Simulation summary

| Compound | Space group | Case | experiment | Functional | Result |
|---|---|---|---|---|---|
| tetragonal Ba-Sr-Bi compound BaSrBi | No. 139 | - | - | DFT (PBEsol) | a-axis lattice constant 5.065 Å; length of lattice vector c 18.55 Å; density 6.058 g/cm^3; mean distance to the closest neighbouring atom 3.425 Å; distance from bismuth to the closest atom in its first coordination shell 3.347 Å; maximum first-shell bond length around bismuth 3.666 Å |
| La2O2Se | P-3m1 | -1% biaxial strain in the (0001) plane | unstrained La2O2Se (P-3m1): a = 4.07, c = 7.124 Å (diffraction) | DFT (PBE) | a-axis lattice constant 4.057 Å; length of lattice vector c 7.242 Å; density 6.254 g/cm^3; mean distance to the closest neighbouring atom 2.569 Å; distance from lanthanum to the closest atom in its first coordination shell 2.427 Å; maximum first-shell bond length around lanthanum 2.434 Å |
| Ba2IrMnO6 | I4/mmm | - | - | PBE+U | a-axis lattice constant 5.872 Å; length of lattice vector c 8.149 Å |
| orthorhombic Ba3ZrTi2O9 (barium zirconium titanium oxide) | No. 35 | +1.6% biaxial strain in the (100) plane | - | r2SCAN meta-GGA | a-axis lattice constant 5.670 Å; lattice constant b 17.44 Å; length of lattice vector c 4.238 Å; density 5.889 g/cm^3; mean distance to the closest neighbouring atom 2.125 Å; distance from zirconium to the closest atom in its first coordination shell 2.093 Å |